Computed values

According to r2SCAN+U, Ca3CuNi4(SO4)8 (P-1) has a bulk modulus B0 of 70 GPa. In the lab, CdGa2Se4 (I-4) shows a bulk modulus of 41.5 GPa (experimental value quoted from Grzechnik et al.). According to r2SCAN meta-GGA, defect chalcopyrite CdGa2Se4 (I-4) has a bulk modulus B0 of 38 GPa. At the r2SCAN meta-GGA level, ScMgGa2 (Amm2) shows a bulk modulus B0 of 70 GPa. According to r2SCAN meta-GGA, LuWN3 (R3c) has a bulk modulus B0 of 179 GPa. According to r2SCAN+rVV10, SbTeS5 (P1) has a bulk modulus B0 of 11 GPa. At the r2SCAN meta-GGA level, Hf4PdAu (P4/mmm) shows a bulk modulus B0 of 144 GPa. At the r2SCAN+rVV10 level, thallium indium sulfide-II shows a bulk modulus B0 of 58 GPa. At the r2SCAN+rVV10 level, Na2Mg(SO3)2·2H2O (P-1) shows a bulk modulus B0 of 34 GPa. At the r2SCAN meta-GGA level, Ni2GaGe3 (P-4m2) shows a bulk modulus B0 of 122 GPa. At the r2SCAN meta-GGA level, MgNb2O6 (magnesium metaniobate) (C2/m) shows a bulk modulus B0 of 115 GPa. According to r2SCAN+rVV10, K2Pb3(CO3)3F2 (P6_3/mmc) has a bulk modulus B0 of 56 GPa. According to r2SCAN+rVV10, WOF4 (tungsten oxide tetrafluoride) (I4) has a bulk modulus B0 of 24 GPa. At the r2SCAN meta-GGA level, Y2Rh2Si (C2/c) shows a bulk modulus B0 of 114 GPa. At the r2SCAN meta-GGA level, Na2AlBO4 (I-4) (non-spin-polarized) shows a bulk modulus B0 of 112 GPa. According to r2SCAN+rVV10, ErBi (Fm-3m) has a bulk modulus B0 of 63 GPa. At the r2SCAN meta-GGA level, Ca3Ni2As3 (Cmcm) shows a bulk modulus B0 of 64 GPa.